Benchmark for Sr2ScO3Cl (P4/nmm)

Lattice constant c
- calculated, r²SCAN: 14.12 Å
- calculated, HSE: 14.18 Å
- expt.: 14.111 Å (single crystal, X-ray diffraction)

Lattice constant a
- calculated, HSE: 4.086 Å
- calculated, r²SCAN: 4.08 Å
- expt.: 4.081 Å (single crystal, X-ray diffraction)